## Ti₄Co₇Ge₃Si₃ (space group R3m, rhombohedral), neutral Ge on the Co site (Ge_Co) (6-fold site), 34-atom cell
HSE06 results
N(E) within ~0.4 eV of EF: 0.461 states/eV per atom

## intermetallic RhPdIn₂ (space group P4/mmm, tetragonal), neutral C interstitial (Cᵢ), 32-atom cell
r2SCAN results
N(E) within ~0.4 eV of EF: 0.379 states/eV per atom

## intermetallic Hf₅TaAg₂ (space group P4̄m2, tetragonal)
r2SCAN+SOC results
N(E) within ~0.4 eV of EF: 0.866 states/eV per atom

## Zr6FeAl2 (space group P-62m), neutral Al vacancy, 27-atom cell
AM05 results
N(E) within ~0.4 eV of EF: 1.177 states/eV per atom

## YFeRuAsP (space group C2, monoclinic)
HISS+SOC results
N(E) within ~0.4 eV of EF: 0.240 states/eV per atom
enthalpy of mixing ΔH_mix from the I4mm end members YRu₂AsP and YFe₂AsP: 28.06 meV atom⁻¹

## TiMo₃S₆Se₂ (space group Pmm2, orthorhombic), neutral S on the Se site (S_Se), 24-atom cell
rVV10 results
N(E) within ~0.4 eV of EF: 0.381 states/eV per atom

## intermetallic MgPd₃Au₁₂ (space group P4/mmm, tetragonal)
r2SCAN+SOC results
N(E) within ~0.4 eV of EF: 0.316 states/eV per atom

## β1-Ni₃Si, Pt incorporated on the Si sublattice (Pt_Si), 1 in 8
HISS results
N(E) within ~0.4 eV of EF: 0.536 states/eV per atom

## intermetallic CuZn₁₅ (space group P6̄m2, hexagonal), neutral O interstitial (Oᵢ), 48-atom cell
r2SCAN results
N(E) within ~0.4 eV of EF: 0.181 states/eV per atom

## CaNi4AsP2 (space group P4/mmm), Se substituting for P, 1 in 8
HSE06 results
N(E) within ~0.4 eV of EF: 0.331 states/eV per atom

## intermetallic MnCo₃ (space group P6̄m2, hexagonal)
r2SCAN results
N(E) within ~0.4 eV of EF: 0.879 states/eV per atom
spin polarisation near the Fermi level: -65.92 %
maximum local spin moment: 3.500 μB
measured: Co0.75Mn0.25 (alloy, Fm-3m): ordered moment 0.6 μB (for Co, average moment)

## intermetallic Au₅Zn₂ (space group C2/c, monoclinic)
HSE06 results
N(E) within ~0.4 eV of EF: 0.215 states/eV per atom

## intermetallic Fe₃PtNi₄ (space group R3̄m, rhombohedral), neutral Ni on the Fe site (Ni_Fe), 32-atom cell
HSE06 results
remark: doubtful: the cells may be in different spin or electronic states, so their differences needn't come from the stated change
N(E) within ~0.4 eV of EF: 0.233 states/eV per atom
spin polarisation near the Fermi level: -25.14 %
net spin magnetisation per cell: 51.37 μB
maximum local spin moment: 3.380 μB

## Ge2SSe (space group P3m1)
LDA results
N(E) within ~0.4 eV of EF: 0.069 states/eV per atom

## intermetallic MgRh₂Al (space group Fm3̄m, cubic), neutral Mg-site vacancy (V_Mg), 32-atom cell
HSE06 results
N(E) within ~0.4 eV of EF: 0.293 states/eV per atom

## Ni6Sb (space group P4/mmm), neutral Ni vacancy (site 2 of 3), 28-atom cell
PBEsol results
N(E) within ~0.4 eV of EF: 1.326 states/eV per atom
spin polarisation near the Fermi level: -31.64 %
net spin magnetisation per cell: 7.362 μB
maximum local spin moment: 0.639 μB

## ordered Ba₀.₂₅Ca₀.₇₅Al₂ (space group Cm, monoclinic), Sn incorporated on the Al sublattice (Sn_Al) (site 2 of 4), 1 in 24
HSE06 results
N(E) within ~0.4 eV of EF: 0.421 states/eV per atom

## MgTiTa (space group P4/nmm), Al substituting for Mg, 25% Al
PBEsol results
N(E) within ~0.4 eV of EF: 0.966 states/eV per atom

## strontium cobalt silicide SrCoSi (space group P4/nmm, tetragonal), neutral Co-site vacancy (V_Co), 24-atom cell
PBEsol results
N(E) within ~0.4 eV of EF: 0.690 states/eV per atom

## MoSn₃S₄Te₄ (space group Cm, monoclinic), neutral Mo on the Sn site (Mo_Sn) (3-fold site), 24-atom cell
AM05 results
N(E) within ~0.4 eV of EF: 0.511 states/eV per atom

## Ta14AuS2 (space group R-3)
LDA results
N(E) within ~0.4 eV of EF: 0.704 states/eV per atom

## intermetallic ScHfPt₄In₂ (space group P6̄m2, hexagonal)
r2SCAN results
N(E) within ~0.4 eV of EF: 0.487 states/eV per atom

## Hf3Zr2S8Te2 (space group P-3m1)
optB88-vdW results
N(E) within ~0.4 eV of EF: 0.251 states/eV per atom

## Hf₃VS₄Se₄ (space group Pm, monoclinic)
r2SCAN+D3(BJ) results
N(E) within ~0.4 eV of EF: 0.288 states/eV per atom
spin polarisation near the Fermi level: 68.46 %